Computed values

r2SCAN+rVV10 predicts that hexagonal HgI2 (space group P63mc) has a volume of 40 Å^3/atom. When HgI2 (P42/nmc) is measured, the volume is 39.46 Å³/atom (diffraction).
r2SCAN+rVV10 gives cubic SnF3 (space group Fm-3m) a volume of 20 Å^3/atom.
DFT-PBE gives tetragonal Ru2ZrSi2 (space group I4/mmm) a volume of 16 Å^3/atom.
DFT-r2SCAN gives tetragonal BiCa2H2 (space group I4/mmm) a volume of 20 Å^3/atom.
r2SCAN+rVV10 predicts that MoO3·H2O (space group P21) has a volume of 10 Å^3/atom.
HSE06+D3 gives WMo2Te6 (space group R3m) a volume of 23 Å^3/atom.
r2SCAN+rVV10 gives triclinic VRbCl3F3 (space group P1) (without spin polarization) a volume of 21 Å^3/atom.
r2SCAN+rVV10 predicts that anti-K2NiF4-type K4OBr2 has a volume of 30 Å^3/atom. In experiments on it, the volume is 31.25 Å³/atom (diffraction).
r2SCAN+rVV10 predicts that rhombohedral Sn2CdPb2Te5 (space group R-3m) has a volume of 32 Å^3/atom.
DFT-HSE06 gives tetragonal Th2PON (space group I-4m2) a volume of 19 Å^3/atom.
DFT-r2SCAN gives tetragonal Sn2GaNb5 (space group I4/mcm) a volume of 18 Å^3/atom. As measured, it has a volume of 18.13 Å³/atom (diffraction).
r2SCAN+rVV10 predicts that Ba3PbS4 (space group Pm-3m) has a volume of 31 Å^3/atom.
DFT-PBE predicts that hexagonal PtNbP (space group P-6m2) has a volume of 16 Å^3/atom.
DFT-r2SCAN predicts that cubic AlRh2Si (space group Fm-3m) has a volume of 13 Å^3/atom.
DFT-r2SCAN gives cubic GaTl2RbF6 (space group Fm-3m) a volume of 18 Å^3/atom.
DFT-r2SCAN predicts that delta-Al3Pd2 (space group P-3m1) has a volume of 16 Å^3/atom.